Calculated properties

We ran HSE06 on CdPb5S2Se4 [P1] (with the lattice vectors of CdHg5S2Se4) and found that its computed lowest direct band-gap energy E_dir is 1.050 eV.

When Cd6SeSTe4 [C2] (with the lattice vectors of Hg6SeSTe4) is calculated with r2SCAN, the computed lowest direct band-gap energy E_dir is 0.276 eV.

When Al3P2Sb [P-4m2] is calculated with r2SCANh, the computed lowest direct band-gap energy E_dir is 1.421 eV.

We ran MN12-SX on tetragonal silicon(IV) sulfide (+1% strain applied along the [100] axis) and found that its computed lowest direct band-gap energy E_dir is 4.341 eV.

We ran M08-SO on GaBAs2 [R3m] (at 2.5 GPa) and found that its computed lowest direct band-gap energy E_dir is 3.394 eV.

When chalcopyrite silver aluminium diselenide is calculated with r2SCAN+D4, the computed lowest direct band-gap energy E_dir is 1.824 eV. In the lab, AgAlSe2 (I-42d) shows a band gap of 2.5 eV.

We ran TPSSh on ordered Cd0.5Zn0.5Te0.25S0.75 [Cm] and found that its computed lowest direct band-gap energy E_dir is 1.127 eV.

We ran WC on NaGeP [R3m] and found that its computed lowest direct band-gap energy E_dir is 1.326 eV.

When B2NP [P-4m2] (-1.2% (110) biaxial strain) is calculated with LDA, the computed lowest direct band-gap energy E_dir is 0.980 eV.

When CsTiO6I [P312] is calculated with HSE06, the computed lowest direct band-gap energy E_dir is 3.665 eV.

We ran evGW0@r2SCAN on CsAgSnCl6 [P312] (+4.5% shear strain between [11-20] and [1-100]) and found that its computed lowest direct band-gap energy E_dir is 4.976 eV.

When Sc3BiSeTe5 [Cm] is calculated with optB88-vdW, the computed lowest direct band-gap energy E_dir is 0.731 eV.

When Sr2PbO4-type dicadmium stannate (+2.4% (100) biaxial strain) is calculated with rev-vdW-DF2, the computed lowest direct band-gap energy E_dir is 0.496 eV.

When Au2HgSiS3Te [Cm] (+1.5% (001) biaxial strain) is calculated with HSE06, the computed lowest direct band-gap energy E_dir is 1.106 eV, the strain-induced change in total energy is 1.497 meV atom⁻¹ and the ⟨σ_∥⟩ (tension positive) is 0.550 GPa.

When strontium dichloride (SrCl2) [P4_2/mnm] is calculated with B3PW91, the computed lowest direct band-gap energy E_dir is 7.050 eV. When SrCl2 (Fm-3m) is measured, the band gap is 7.5 eV.

When InBr2I [P6_3/mmc] (with the lattice vectors of GaBr2I) is calculated with HSE06, the computed lowest direct band-gap energy E_dir is 1.452 eV.